compound & symmetry & case & functional & remark & largest spin moment on one atom [μB] & measured \\
\hline
MgV₂O₄ & #141 & - & HSE & not the ground state & 1.674 & ordered moment 0.7 μB (for V, neutron diffraction) \\
BaMnF4 & Cmc21 & - & GGA-PBEsol & not the ground state & 4.291 & ordered moment 4.8 μB (for Mn, neutron diffraction) \\
BaCuCoF₆ & #5 & - & HSE & - & 2.766 & - \\
CuC₄N₂H₄Cl₂ & #12 & 2D sheet, layer number N = 1 & HSE06+D3 & - & 0.662 & - \\